Computed values

## intermetallic CuSn3 (C2/m), P = 6 GPa
DFT (PBEsol) results
atomic volume: 21.0 A^3/atom

## cubic TiSrO3 (Pm-3m)
DFT (PBE) results
atomic volume: 12.2 A^3/atom
experimental value: volume = 11.91 Å³/atom (diffraction)

## BaH2GeO4 (I-42d), P = 6 GPa
DFT (r2SCAN) results
atomic volume: 11.9 A^3/atom

## α-WO3 (P4/nmm)
WC results
atomic volume: 13.9 A^3/atom
experimental value: volume = 13.83 Å³/atom (diffraction)

## sodium chromium thallium oxide Na4Cr6TlO12 (P-1)
PBE+U results
atomic volume: 11.7 A^3/atom

## rhombohedral Sb2Se3
PBE+D3(BJ) results
atomic volume: 26.3 A^3/atom
experimental value: Sb2Se3 (Pnma): volume = 27.09 Å³/atom (diffraction)

## NaLiSbNbS6 (R3)
DFT (PBE) results
atomic volume: 25.5 A^3/atom

## tungsten rhenium sulfide WReS4 (P-6m2), P = 1 GPa
r²SCAN+rVV10 results
atomic volume: 17.7 A^3/atom

## Na3TlCoO3 (Cc)
PBE+U results
atomic volume: 17.0 A^3/atom

## Li7SbO6 (R3)
MACE-MPA-0 (machine-learned potential) results
atomic volume: 9.6 A^3/atom
experimental value: volume = 9.05 Å³/atom (diffraction)

## CrS2 (Fd-3m), -1.5% biaxial strain in the (001) plane
PET-OMat-S (machine-learned potential) results
atomic volume: 17.7 A^3/atom

## Ag2AlBZrO6 (R3m)
DFT (PBE) results
atomic volume: 13.5 A^3/atom

## palladium nickel platinum silicide Pd2Ni2PtSi3 (Pm)
DFT (PBEsol) results
atomic volume: 13.5 A^3/atom

## intermetallic Fe2PtNi (Cmmm), -1% isotropic strain within the (010) plane
DFT (PBEsol) results
atomic volume: 12.2 A^3/atom

## copper beryllium phosphide CuBeP (P4/nmm)
PET-OMat-S (machine-learned potential) results
atomic volume: 12.0 A^3/atom

## Ge2Bi2Te5 (Cm)
DFT (r2SCAN) results
atomic volume: 33.4 A^3/atom

## Mg3Pb5S7Se (R3m), +0.8% biaxial strain in the (0001) plane
PET-MAD-S 1.6 (machine-learned potential) results
atomic volume: 23.8 A^3/atom

## 1T-HfSe2 (P-3m1), +1% biaxial strain in the (0001) plane
DFT (LDA) results
atomic volume: 23.8 A^3/atom

## europium manganese cobalt arsenide EuMnCoAs2 (I-4m2), uniaxial [110] strain of +1.2%
SevenNet-0 (machine-learned potential) results
atomic volume: 17.9 A^3/atom

## strontium barium titanium oxide SrBaTi2O6 (Fm-3m)
rigid-ion Morse (force field) results
atomic volume: 12.5 A^3/atom

## fluorite-type SnO2 (Fm-3m)
DFT (PBEsol) results
atomic volume: 11.0 A^3/atom
experimental value: SnO2 (P42/mnm): volume = 11.92 Å³/atom (diffraction)

## VO2(B) (C2/m)
DFT (PBE) results
atomic volume: 11.5 A^3/atom
experimental value: volume = 11.42 Å³/atom (diffraction)

## ordered Sn0.2Ge0.8Se (Cm)
DFT (PBEsol) results
atomic volume: 22.8 A^3/atom

## In2B3Sb5 (R3m)
DFT (PBE) results
atomic volume: 24.9 A^3/atom

## intermetallic Mn3Fe3Sn2 (P-6m2), +0.5% isotropic strain within the (0001) plane
SevenNet-l3i5 (machine-learned potential) results
atomic volume: 13.8 A^3/atom

## 2H-AlP, P = 8 GPa
PET-OMAD-S (machine-learned potential) results
atomic volume: 18.9 A^3/atom

## lanthanum bismuth iron oxide LaBiFe2O6 (R3), -2% isotropic strain within the (0001) plane
SevenNet-0 (machine-learned potential) results
atomic volume: 12.4 A^3/atom

## titanium molybdenum tantalum selenide TiMo2TaSe8 (Pmm2)
rVV10 results
atomic volume: 22.0 A^3/atom

## GaVTe4 (P2/m), -1.5% uniaxial strain along [001]
PBE+D3(BJ) results
atomic volume: 25.5 A^3/atom

## intermetallic TiNbRu2 (P4/mmm), -1% isotropic strain within the (001) plane
DFT (PBEsol) results
atomic volume: 14.7 A^3/atom

## magnesium tin zinc oxide MgSnZn2O4 (Cm), uniaxial [001] strain of +3%
DFT (LDA) results
atomic volume: 12.1 A^3/atom

## tantalum oxide Ta2O5 (Pbam)
MACE-MPA-0 (machine-learned potential) results
atomic volume: 17.4 A^3/atom
experimental value: Ta2O5 (Pmmm): volume = 12.73 Å³/atom (diffraction)